Calculated properties

[r²SCAN] Ge2VSbTe5 in P3m1: density of states at the Fermi level = 0.454 states/eV per atom, spin polarization P close to the Fermi level = 86.68 %, maximum local spin moment = 2.329 μ_B
[PBE] In4NPSb2 in R3m: DOS near EF (about ±0.2 eV) = 0.203 states/eV per atom
[PBE] B2 CoFe in Pm-3m, -1.2% biaxial strain in the (001) plane: DOS near EF (about ±0.2 eV) = 0.734 states/eV per atom, Fermi velocity averaged over the Fermi surface = 3.828 10⁵ m/s, spin polarization P close to the Fermi level = -58.17 %, maximum local spin moment = 2.738 μ_B; vs lab value: unstrained Fe0.5Co0.5 (B2, Pm-3m): ordered moment = 3 μB (for Fe, ordered alloy, approximate value, polarised neutron diffraction)
[PBE+U] HfGeO4 in Cmmm, on the lattice of TiGeO4 (remark: without LO-TO splitting): maximum zone-center phonon frequency (no LO-TO splitting) = 889 cm⁻¹
[PBE] hafnium tantalum nitride Hf₂Ta₅N₇ in C2/m: DOS near EF (about ±0.4 eV) = 0.364 states/eV per atom
[PBE] hafnium zirconium nitride Hf₃ZrN₄ in R3̄m, (101̄0) plane strained biaxially by +2%: mean atomic volume = 12.1 Å³ per atom
[PET-OMat-S (machine-learned potential)] lead carbide PbC₃ in P4̄m2: mean atomic volume = 12.1 Å³ per atom
[PBEsol] indium gallium nitride InGaN₂ in Cm, -1% uniaxial deformation along [001]: mean atomic volume = 13.3 Å³ per atom
[PBEsol] Ag-Bi compound Ag₂Bi in R3̄m, keeping the Ag₂In lattice: DOS near EF (about ±0.2 eV) = 0.309 states/eV per atom, Fermi velocity averaged over the Fermi surface = 11.65 10⁵ m/s, direction-averaged Drude plasma frequency = 8.500 eV, ωp (basal plane) = 8.901 eV, Drude plasma energy ħω_p along the c axis = 7.634 eV, ρ0λ averaged over transport directions = 9.282 10⁻¹⁶ Ω m²
[PBE] VAl3O6 in R3, -3% biaxial strain in the (0001) plane, other dimensions held: mean distance to the closest neighbouring atom = 1.850 Å, shortest bond length from Al to its first coordination sphere = 1.826 Å, largest Al–ligand distance in the first coordination shell = 1.978 Å
[PET-MAD-S 1.6 (machine-learned potential)] AuMg in P63/mmc: mean atomic volume = 20.7 Å³ per atom; vs lab value: AuMg (Pm-3m): volume = 17.31 Å³/atom (diffraction)
[LAK] niobium molybdenum nitride Nb₂MoN₃ in P6̄m2, +3% uniaxial deformation along [11̄00]: DOS near EF (about ±0.4 eV) = 0.359 states/eV per atom
[MACE-MPA-0+D3(BJ) (machine-learned potential)] barium strontium zirconium oxide BaSrZr₂O₆ in Fm3̄m: mean atomic volume = 14.9 Å³ per atom
[PBE+D4] In₂SbAs in P1: mean atomic volume = 32.0 Å³ per atom
[LDA] Li-Co compound LiCo₂ in P6₃/mmc, spin-polarized, FM: net magnetization = 0.98 μ_B/atom
[SCAN] Ru2Ir3Si10 in I4/mmm, on the lattice of Ru2Co3Si10: DOS near EF (about ±0.4 eV) = 0.351 states/eV per atom
[PBE] 2H-AgGaO2 in P63/mmc, -3.6% biaxial strain in the (0001) plane, other dimensions held: hole effective mass mh* harmonically averaged over directions = 1.244 m_e, E_strain = 34.17 meV/atom, average in-plane stress (σxx + σyy)/2 (tensile > 0) = -12.93 GPa
[MEAM (force field)] Co-Pd compound Co₃Pd in P3̄m1: mean atomic volume = 12.2 Å³ per atom
[PBE] titanium niobium oxide TiNbO₄ in Cmmm: DOS near EF (about ±0.2 eV) = 0.605 states/eV per atom
[PET-OMat-S (machine-learned potential)] ferroelectric cesium dihydrogen phosphate, -2.4% (001) biaxial strain, out-of-plane dimension fixed: E_strain = 3.890 meV/atom, average in-plane stress (σxx + σyy)/2 (tensile > 0) = -1.793 GPa
[PBE] barium strontium ruthenium oxide BaSr₂Ru₃O₉ in Cmmm, (100) plane strained biaxially by -1.5% (remark: doubtful): maximum local spin moment = 1.269 μ_B
[PBEsol] iridium nickel silicide IrNi₇Si₈ in Cm, (001) plane strained biaxially by +2%: a = 10.56 Å, unit-cell parameter b = 6.787 Å, cell parameter along the c axis = 5.535 Å, ρ_calc = 6.928 g/cc, mean distance to the closest neighbouring atom = 2.297 Å, shortest bond length from Ir to its first coordination sphere = 2.356 Å
[SevenNet-0 (machine-learned potential)] CdZnSnO4 in Pmma, +1.6% biaxial strain in the (001) plane: mean atomic volume = 13.6 Å³ per atom
[PBE+D3(BJ)] molybdenum tin telluride Mo₃SnTe₈, two-dimensional structure, under an in-plane biaxial strain of +1.2% (remark: doubtful): E_vac − EF = 4.57 eV